* PdSe6Cl2 in P2_1/c: r2SCAN+rVV10 magnetization M 0.0 μB per atom
* Ba2MnTaO6 in I4/mmm: r2SCAN+U volumetric mass density 7.48 g cm⁻³, decomposition energy ΔE_d (compound minus competing phases) 2 meV per atom
* LuYAl2O6 in P2_1/m: r2SCAN meta-GGA volumetric mass density 6.84 g cm⁻³, decomposition energy ΔE_d (compound minus competing phases) 10 meV per atom, E_coh per atom 6.89 eV atom⁻¹
* Tm3Sc4S8 in R-3m: GGA-PBE E_form -2.0 eV atom⁻¹
* Cu5AuSi in R-3m: r2SCAN meta-GGA G 35 GPa, Young modulus 97 GPa
* Sr3UO6 in P2_1/c: r2SCAN+rVV10 G 46 GPa, Young modulus 120 GPa
* YHf9Re3Os in P6_3/mmc: r2SCAN meta-GGA average volume per atom 20 Å3/atom
* WI3 in P6_3/mcm: r2SCAN+U+rVV10 chain binding energy 147 meV/Å
* Eu2IF3 in P6_3/mmc: r2SCAN+rVV10 magnetization M 2.3 μB per atom
* CsBa2SnS4Cl in I4/mcm: HSE06 hybrid DFT calculated band gap E_g 3.4 eV; vs measured: CsBa2SnS4Cl (α, monoclinic): band gap 2.6 eV
* KOsO3 in Pm-3m: r2SCAN+rVV10 volumetric mass density 7.87 g cm⁻³, decomposition energy ΔE_d (compound minus competing phases) 25 meV per atom, E_coh per atom 5.10 eV atom⁻¹
* NaLi2P in Pmmn: DD-RSH-CAM calculated band gap E_g 2.0 eV
* Bi(OH)F2 in P2_12_12_1: HSE06 hybrid DFT calculated E_g (direct) 5.47 eV
* AlOF in Pmn21: r2SCANh calculated band gap E_g 6.4 eV
* BaBe2N2 in I4/mcm: r2SCANh calculated band gap E_g 2.2 eV
* NaBeAs in P4/nmm: HSEsol calculated E_g (direct) 1.98 eV, volumetric mass density 3.49 g cm⁻³, decomposition energy ΔE_d (compound minus competing phases) -105 meV per atom; vs measured: NaBeAs (Ni2In type, P63/mmc): density 3.16 g/cm³ (directly measured density)
* K3CdTl5 in Cmcm: r2SCAN+rVV10 average volume per atom 35 Å3/atom
* CuZn2AlTe4 in Pmn2_1: r2SCAN meta-GGA average volume per atom 28 Å3/atom
* RaNd2FeO5 in I4/mcm: r2SCAN+U (remark: 4f moments left out) magnetization M 0.0 μB per atom
* Cs3La3Sb4 in I-43d: r2SCAN+rVV10 magnetization M 0.0 μB per atom
* BiOBr in P2_13: HSEsol average volume per atom 21 Å3/atom; vs measured: BiOBr (P4/nmm): volume 20.64 Å³/atom (diffraction)
* CrAt3 in R-3: r2SCAN+rVV10 fit to orders, mean field mean-field estimate of the Curie point from J_ij fitted to spin-configuration energies 170 K
* Ba5Cu2Sb2Te3 in R-3m: r2SCAN meta-GGA volumetric mass density 5.51 g cm⁻³, decomposition energy ΔE_d (compound minus competing phases) 28 meV per atom, E_coh per atom 3.94 eV atom⁻¹
* Rb3(BF4)F2 in P-42_1m: r2SCAN meta-GGA E_form -2.9 eV atom⁻¹